First-principles data

hybrid DFT (HSE06) gives NaBrF2 [P6_3/mmc, No. 194] (P = 12 GPa) a computed smallest direct gap of 2.394 eV.
BEEF-vdW predicts that 2H-tungsten(IV) sulfide has a computed smallest direct gap of 1.775 eV. As measured, WS2 (P63/mmc) has a smallest direct gap of 1.97 eV (spectroscopic ellipsometry).
hybrid DFT (HSE06) gives Ca2H2O2ClBr [P3m1, No. 156] a computed smallest direct gap of 5.703 eV.
QSGW gives 1T-platinum disulphide [P-3m1, No. 164] (P = 3 GPa) a computed smallest direct gap of 1.267 eV.
HLE17 predicts that Al5P2As2Sb [R3m, No. 160] has a computed smallest direct gap of 1.275 eV.
r2SCAN+rVV10 gives WSTe [R3m] (at 4.5 GPa) a computed smallest direct gap of 1.597 eV.
hybrid DFT (HSE06) predicts that Al4P2AsSb [R3m, No. 160] (P = 4 GPa) has a computed smallest direct gap of 1.496 eV.
HSE06@PBE gives Mg2CaSb2 [P-3m1, No. 164] (+3% biaxial strain in (0001), no Poisson relaxation) a computed smallest direct gap of 1.537 eV.
HSE12 gives LaAuS2 [R-3m] a computed smallest direct gap of 3.934 eV.
TPSSh gives Al2InNP2 [I-4m2, No. 119] (under uniaxial strain of -4.5% in the [001] direction) a computed smallest direct gap of 1.332 eV.
DFT-PBEsol gives Mo2LaCsO8 [P-3m1, No. 164] (remark: doubtful: two programs disagree under PBEsol) a computed smallest direct gap of 4.215 eV.
hybrid DFT (HSE06) predicts that KMgCuSe2 [P2/c] (at 6 GPa) has a computed smallest direct gap of 2.847 eV.
DD-RSH-CAM gives Zn5BeTe6 [P3m1, No. 156] a computed smallest direct gap of 2.775 eV.
hybrid DFT (HSE06) gives AlKSe2 [I4/mcm, No. 140] a computed smallest direct gap of 4.048 eV.
r2SCAN+rVV10 predicts that Ge3Si2C3 [Fmm2, No. 42] has a computed smallest direct gap of 0.667 eV.
DFT (LDA) predicts that InAlZnO4 [R3m] has a computed smallest direct gap of 1.843 eV.